Calculated properties

- PbSbO2I (space group P21/m), (110) surface, 11.0 Å film: HSEsol calculated min. direct gap 3.233 eV [measured: bulk PbSbO2I (alloy, I4/mmm): band gap 2.48 eV (UV/Vis diffuse reflectance)]
- TlGaSe2 (thallium gallium diselenide) (space group #140), (100) facet, 15.9 Å film: LDA calculated min. direct gap 0.570 eV